At the PET-OMat-S (machine-learned potential) level, Mo3RuNi2Si3 (P3m1) shows a mean atomic volume of 15.2 A^3/atom.
At the r2SCAN+D3(BJ) level, AlB5N5P (P3m1) (pressure: 8 GPa) shows a mean atomic volume of 8.6 A^3/atom.
According to GGA-PBEsol, Ga3Al3NAs5 (Pm) (uniaxial strain ε = -1.2% along [001]) has a mean atomic volume of 20.2 A^3/atom.
As measured, unstrained AuSn (P63/mmc) has a volume of 22.35 Å³/atom (diffraction). At the LAK level, delta-AuSn (P6_3/mmc) (uniaxial strain ε = +1% along [11-20]) shows a mean atomic volume of 25.0 A^3/atom.
According to r²SCAN, tungsten chromium oxide (WCrO6) (P4cc) has a mean atomic volume of 12.6 A^3/atom.
According to PBE+D3(BJ), ordered InTe0.5Se0.25S0.25 (P3m1) (P3m1 site ordering, fraction of unlike pairs = 12%) has a mean atomic volume of 31.5 A^3/atom.
Experimentally, unstrained SrAg2Si2 (I4/mmm) has a volume of 20.11 Å³/atom (diffraction). At the PBE+D3 level, strontium silver silicide (SrAg2Si2) (I4/mmm) (ε_biax = +2% in the (001) plane) shows a mean atomic volume of 20.4 A^3/atom.
According to SevenNet-l3i5 (machine-learned potential), ordered CaZr0.5Hf0.5O3 (I4/m) has a mean atomic volume of 13.4 A^3/atom.
At the r²SCAN level, ordered Ga0.75Al0.25P (Cm) (ε_biax = -2% in the (010) plane) shows a mean atomic volume of 19.7 A^3/atom.
In the lab, AlHO2 (Pnma) shows a volume of 7.38 Å³/atom (diffraction). At the MACE-MPA-0 (machine-learned potential) level, alpha-AlHO2 shows a mean atomic volume of 7.6 A^3/atom.
According to r²SCAN, CrFeCo2N4 (Cm) (-1.5% biaxial strain in the (001) plane) has a mean atomic volume of 9.5 A^3/atom.
According to GGA-PBEsol, ordered Cd0.5Hg0.5S (Cm) has a mean atomic volume of 25.2 A^3/atom.
At the r²SCAN level, ordered Hf0.5Zr0.5MoSi (Pmc2_1) shows a mean atomic volume of 16.6 A^3/atom.
According to LDA, Ge2Al2Te5 (P-3m1) (ε_biax = -2.4% in the (0001) plane) has a mean atomic volume of 25.1 A^3/atom.
Experiment gives unstrained BN (F-43m) a volume of 5.91 Å³/atom (diffraction). According to GGA-PBEsol, BN (F-43m) (ε_biax = -1.5% in the (111) plane) has a mean atomic volume of 5.7 A^3/atom.
According to rev-vdW-DF2, PbSi4C3Ge2 (R3m) (pressure: 2 GPa) has a mean atomic volume of 15.0 A^3/atom.
At the PBE+U level, potassium manganese titanium fluoride (KMnTiF7) (Cmcm) shows a mean atomic volume of 14.2 A^3/atom.
At the PET-OMat-S (machine-learned potential) level, Pt8PI (P-4) (remark: doubtful: it relaxed to a cell whose proportions differ from the given one's by over 8%) shows a mean atomic volume of 16.8 A^3/atom.
At the SevenNet-l3i5 (machine-learned potential) level, Y2ScInN4 (R3m) (-1.2% biaxial strain in the (0001) plane) shows a mean atomic volume of 13.4 A^3/atom.
According to EAM (force field), the W-Mo-Co compound W3Mo3Co7 (R3m) has a mean atomic volume of 13.6 A^3/atom.
At the GGA-PBE level, ruthenium cobalt nickel silicide (Ru2Co2NiSi10) (R3m) (uniaxial strain ε = +1.5% along [0001]) shows a mean atomic volume of 13.9 A^3/atom.
At the Tersoff (force field) level, ordered Si0.5Ge0.5 (Cm) (pressure: 0.5 GPa) shows a mean atomic volume of 21.2 A^3/atom.
At the MACE-MPA-0 (machine-learned potential) level, samarium manganese silicide (SmMn2Si2) (I4/mmm) (ε_biax = -3% in the (001) plane) shows a mean atomic volume of 15.7 A^3/atom.
Measurements on Li2PdO2 (Immm) find a volume of 10.41 Å³/atom (diffraction). At the MACE-MPA-0 (machine-learned potential) level, lithium palladium oxide (Li2PdO2) (Immm) shows a mean atomic volume of 10.8 A^3/atom.